Simulation summary

With vdW-DF-cx, we obtain for the copper molybdenum oxide Cu3Mo2O9 (space group P-1) (remark: doubtful: it includes the strain energy of another functional's geometry) a formation enthalpy of -1.5 eV per atom.

With vdW-DF2, we obtain for intermetallic Ti3Co2Ni (space group C2/c) (remark: doubtful: it includes the strain energy of another functional's geometry) a formation enthalpy of -0.4 eV per atom.

With MACE-MPA-0 (machine-learned potential), we obtain for the silver gold tin antimonide Ag3AuSn4Sb4 (space group P-43m) a formation enthalpy of 0.0 eV per atom.

Calculations on Pd8As2P (space group C2/m) with PET-MAD-S 1.6 (machine-learned potential) yield a formation enthalpy of -0.4 eV per atom.

Calculations on YScTi2V2Ir4 (space group C222) with LDA yield a formation enthalpy of -0.6 eV per atom.

Calculations on Ti2ZrCoRh2 (space group I4mm) with PBEsol yield a formation enthalpy of -0.6 eV per atom.

Experimentally, BaTiO3 (P4mm) has a formation enthalpy of -3.441 eV/atom (298 K, Barin's thermochemical tables). Calculations on the barium titanium oxide BaTiO3 (space group C2/c) with HSE06 yield a formation enthalpy of -3.2 eV per atom.

Calculations on ordered Zr2.5Ti0.5Pd5 (space group I4mm) with PET-OMat-S (machine-learned potential) yield a formation enthalpy of -0.7 eV per atom.

With PET-OMat-S (machine-learned potential), we obtain for intermetallic Ba3PtPd4Au4 (space group P2) a formation enthalpy of -0.6 eV per atom.

Calculations on the gold indium antimonide Au6InSb (space group P-6m2) with MACE-MPA-0 (machine-learned potential) yield a formation enthalpy of 0.0 eV per atom.

With r2SCAN+SOC, we obtain for the palladium selenide Pd2Se3 (space group Pbcn) (remark: doubtful: it includes the strain energy of another functional's geometry) a formation enthalpy of -0.3 eV per atom.

With SCAN+rVV10, we obtain for ordered Mg0.5Cd0.5Te (space group I-42d) (remark: doubtful: it includes the strain energy of another functional's geometry) a formation enthalpy of -0.7 eV per atom.

With r2SCAN+SOC, we obtain for the hafnium titanium aluminum carbide Hf4Ti2Al3C3 (space group C2/c) (remark: doubtful: it includes the strain energy of another functional's geometry) a formation enthalpy of -0.8 eV per atom.

Calculations on the cadmium tin oxide CdSnO3 (space group P21/m) with HSE06 yield a formation enthalpy of -1.4 eV per atom.

Calculations on CsNa2H2F (space group Immm) with r2SCAN+rVV10 yield a formation enthalpy of -1.2 eV per atom.

With r2SCAN, we obtain for intermetallic MnFe2Pt4Ni4 (space group Immm) a formation enthalpy of -0.3 eV per atom.

With r2SCAN, we obtain for Sc3HfCu2 (space group P4mm) a formation enthalpy of -0.1 eV per atom.

Calculations on Fe5Sb2As2 (space group Imm2) with HSE06 (remark: doubtful: it includes the strain energy of another functional's geometry) yield a formation enthalpy of 0.0 eV per atom.

With BLYP, we obtain for BeZnCd2SeTe3 (space group Cm) (remark: doubtful: it includes the strain energy of another functional's geometry) a formation enthalpy of -0.5 eV per atom.

Calculations on intermetallic ScIrBi (space group F-43m) with r2SCAN yield a formation enthalpy of -0.7 eV per atom.

With HSE06, we obtain for the rubidium sodium cadmium oxide RbNaCdO2 (space group C2/c) a formation enthalpy of -1.1 eV per atom.

Calculations on a two-dimensional crystal of Ge8SeS3Te4 with PBEsol yield a formation enthalpy of -0.1 eV per atom.

With MACE-MPA-0 (machine-learned potential), we obtain for Zr2NbSe6 (space group C2/m) (remark: doubtful: it includes the strain energy of another functional's geometry) a formation enthalpy of -1.1 eV per atom.

With PBEsol, we obtain for intermetallic Ta2Pd (space group Fmmm) a formation enthalpy of -0.2 eV per atom.